DFT results

1. Mg4Pt2Ag (R-3m, #166), -0.8% equibiaxial strain in (0001): HSE N(E) within ~0.2 eV of E_F 0.281 states/eV per atom
2. Pt4CuZn3 (I4/mmm, #139), +1.5% equibiaxial strain in (110): PET-OMat-S (machine-learned potential) strain energy 5.445 meV atom⁻¹, average of the two in-plane principal stresses (tension taken as positive) 3.958 GPa
3. Sr2LuBiO6 (C2/m, #12), -1.6% equibiaxial strain in (010): GGA-PBEsol strain energy 6.876 meV atom⁻¹, average of the two in-plane principal stresses (tension taken as positive) -4.645 GPa
4. Li7Mg5Ni4Ag2 (Cm, #8), +1% equibiaxial strain in (001): r²SCAN+SOC N(E) within ~0.4 eV of E_F 0.401 states/eV per atom
5. UCoGa (P-62m), +2.4% biaxial strain in the (0001) plane: TM N(E) within ~0.2 eV of E_F 1.019 states/eV per atom, spin polarization near E_F 32.43 %, maximum spin magnetic moment on a single atom 1.588 μ_B
6. C15 ZrCo2 (Fd-3m, #227): EAM (force field) bulk modulus B_0 162 GPa; vs experimental value: bulk modulus = 153 GPa
7. Fe4PtNi (Cmmm, #65): GGA-PBEsol N(E) within ~0.2 eV of E_F 0.948 states/eV per atom, spin polarization near E_F -19.02 %, maximum spin magnetic moment on a single atom 2.575 μ_B
8. ZrPdCuTl (F-43m, #216), lattice fixed to that of ZrPdAuTl: r²SCAN N(E) within ~0.2 eV of E_F 0.400 states/eV per atom, average Fermi velocity 5.140 10⁵ m/s
9. Sn3Ge2Si (P3m1, #156): MACE-MPA-0 (machine-learned potential) wavenumber of the lowest-lying optical phonon at the Brillouin zone centre (negative if imaginary) 20.84 cm⁻¹
10. Mo3Co3Cu (R3m, #160): GGA-PBEsol magnetic moment 0.30 μB per atom
11. Ga3AlPAs3 (Pmm2, #25), -1.5% [100] uniaxial strain: HSE cell volume per atom 22.0 Å3/atom
12. Mg2ZrPbO6 (R3, #146): r²SCAN Voigt–Reuss–Hill shear modulus 79.88 GPa, modulus of elasticity (Hill average) 203.4 GPa, elastic stiffness c11 276.1 GPa, elastic stiffness c12 117.8 GPa, elastic stiffness c13 87.12 GPa
13. Sr6CTeCl6 (P4/mmm, #123): GAM calculated band gap 0.00 eV
14. Ti6O (P-31c, #163): SCAN calculated band gap 0.00 eV
15. TaCo3Si5 (I-4m2, #119): r²SCAN+rVV10 N(E) within ~0.2 eV of E_F 0.284 states/eV per atom
16. InAl2Ga2N3As2 (Cm, #8): r²SCAN mass density 5.236 g/cm3, mean nearest-neighbour (NN) spacing 2.035 Å, a-axis lattice constant 18.65 Å, unit-cell parameter b 3.534 Å, cell length c 4.986 Å, interaxial angle β in the conventional cell 105.2 degrees
17. C6F4I2 (P21/c, #14), +2% equibiaxial strain in (001): r²SCAN+D3(BJ) hole effective mass (harmonic mean over directions) 1.833 m₀
18. 1T-HfSe2 (P-3m1), +4.5% uniaxial strain along [1-100]: rev-vdW-DF2 cell volume per atom 25.5 Å3/atom
19. K4Ca4AsP3 (P-1, #2): BEEF-vdW (remark: doubtful: it includes the strain energy of another functional's geometry) energy difference ΔE with respect to the I4mm ordered configuration -0.157 meV atom⁻¹
20. In2CoNiSb2 (R3m, #160): GGA-PBEsol cell volume per atom 19.3 Å3/atom
21. Nb3Ti2Se7Te3 (P3m1): HSE (remark: doubtful: it includes the strain energy of another functional's geometry) formation enthalpy -0.94 eV/atom
22. Te2Se (R3m, #160), +2.4% equibiaxial strain in (0001): HSE06+D3 calculated E_g^dir 0.967 eV
23. Ba4SbTe2Cl (I4/mmm, #139): LDA (remark: doubtful: it includes the strain energy of another functional's geometry) formation enthalpy -1.72 eV/atom
24. KBa2BiO5 (Immm, #71), -0.5% equibiaxial strain in (010): r²SCAN calculated E_g^dir 2.079 eV
25. MoInO4 (P-3m1, #164): GGA-PBEsol formation enthalpy -1.81 eV/atom
26. Rh8Co (I4/mmm), at 2 GPa: GGA-PBEsol a-axis lattice constant 7.949 Å, cell length c 3.745 Å, mass density 12.38 g/cm3, mean nearest-neighbour (NN) spacing 2.626 Å, minimum first-shell distance around Co 2.632 Å, d_max from Co to its first coordination shell 2.634 Å
27. As2STe2 (R-3m, #166), lattice fixed to that of Sc2STe2: TM calculated band gap 0.60 eV
28. PdGa (Pm-3m, #221): LDA cell volume per atom 14.0 Å3/atom; vs experimental value: PdGa (P213): volume = 14.68 Å³/atom (295 K, diffraction)
29. CuAgSc2S3Te (Cm, #8), lattice fixed to that of CuAgAl2S3Te: r²SCAN conduction-band effective mass 0.68 m₀
30. PbMg2Se2Te (Immm), +0.75% uniaxial strain along [001]: HSE calculated band gap 1.04 eV
31. BaNi3 (R-3m): GGA-PBEsol cell volume per atom 18.7 Å3/atom
32. Ga2SeS, two-dimensional crystal: GLLB-SC (remark: doubtful) conduction-band effective mass 0.50 m₀